Simulation summary

[PET-MAD-S 1.6 (machine-learned potential)] Ir7Ga (Fm-3m, #225): volume = 14.2 Å³ per atom
[vdW-DF3-opt1] Pt3SSe5 (P31m, #157), uniaxial [11-20] strain of +1.5%: volume = 19.9 Å³ per atom
[PET-OMat-S (machine-learned potential)] MgCdSeTe (P3m1): volume = 32.0 Å³ per atom
[DFT (PBEsol)] Nd2MnReSn2 (P-4m2), at 3 GPa (remark: doubtful): volume = 22.4 Å³ per atom
[DFT (PBEsol)] Hf4N2O5 (I4cm, #108): volume = 11.5 Å³ per atom
[vdW-DF-cx] Rb3RhClF5 (Cm, #8): volume = 22.5 Å³ per atom
[DFT (PBEsol)] TlBiS2 (R3m, #160): volume = 26.4 Å³ per atom; vs experiment: TlBiS2 (R-3m): volume = 26.59 Å³/atom (295 K, diffraction)
[MS-PBEl] Nb6C (P-31m, #162): volume = 16.7 Å³ per atom
[DFT (PBEsol)] CaBi2TiO6 (R3, #146), P = 4 GPa: volume = 13.2 Å³ per atom
[DFT (r2SCAN)] ZrTa3C3Si (R3m, #160): volume = 13.0 Å³ per atom
[r2SCAN+rVV10] Ca2NiN2 (C2/m, #12): volume = 14.8 Å³ per atom; vs experiment: Ca2NiN2 (I4/mmm): volume = 15.56 Å³/atom (297 K, diffraction)
[DFT (r2SCAN)] MnFe3Ni3 (R3m, #160) (remark: doubtful): volume = 11.7 Å³ per atom
[DFT (r2SCAN)] AlCu7 (P2/m, #10): volume = 11.8 Å³ per atom
[PET-OMAD-S+D3(BJ) (machine-learned potential)] Ag2Zn2AlGaTe6 (P1, #1): volume = 28.3 Å³ per atom
[PET-OMat-S (machine-learned potential)] Pd2NiSn4 (R-3m, #166), uniaxial [1-100] strain of +3%: volume = 21.0 Å³ per atom
[DFT (PBEsol)] BaNbAs2 (P63/mmc, #194): volume = 23.6 Å³ per atom
[SevenNet-l3i5 (machine-learned potential)] AsSbSeTe2 (C2) (remark: doubtful: it relaxed to a cell whose proportions differ from the given one's by over 8%): volume = 33.1 Å³ per atom
[MACE-MPA-0 (machine-learned potential)] TiIrCuIn (F-43m, #216): volume = 15.8 Å³ per atom
[SevenNet-0 (machine-learned potential)] BaMgCu2P2 (P-3m1): volume = 19.1 Å³ per atom
[DFT (r2SCAN)] CaZn2O3 (P3m1, #156): volume = 13.6 Å³ per atom
[DFT (PBEsol)] La2P (I4/mmm), -1.5% biaxial strain in the (001) plane: volume = 25.5 Å³ per atom
[DFT-LDA] PdAu (R-3m, #166): volume = 15.4 Å³ per atom
[vdW-DF3-opt1] Sr2Rh2GeSi (P4mm, #99), -2% biaxial strain parallel to (001): volume = 23.2 Å³ per atom
[DFT (PBEsol)] La2Pt2In (P4/mbm, #127): volume = 23.9 Å³ per atom
[r2SCAN+D4] H3PO4 (Cm), at 4 GPa: volume = 7.7 Å³ per atom; vs experiment: H3PO4 (P212121) at ambient pressure: volume = 8.72 Å³/atom (295 K, diffraction)
[DFT (r2SCAN)] Hg3SnS4 (Pm-3m): volume = 21.8 Å³ per atom
[DFT (r2SCAN)] Ca2FeRu3Si2P2 (Iba2, #45): volume = 15.9 Å³ per atom
[DFT (r2SCAN)] Hf2NiCu3AlGa (P3m1, #156), +0.75% biaxial strain parallel to (0001): volume = 14.8 Å³ per atom
[hybrid DFT (HSE06)] BaAg2ZnPb (Imm2, #44): volume = 26.4 Å³ per atom
[DFT (PBEsol)] HfZrNi2Si4 (P4mm, #99), P = 6 GPa: volume = 14.1 Å³ per atom
[WC] AlAsS2 (P2/c, #13), P = 6 GPa: volume = 17.9 Å³ per atom
[MACE-MPA-0 (machine-learned potential)] Ca3Ga2O6 (I4/mmm, #139): volume = 12.8 Å³ per atom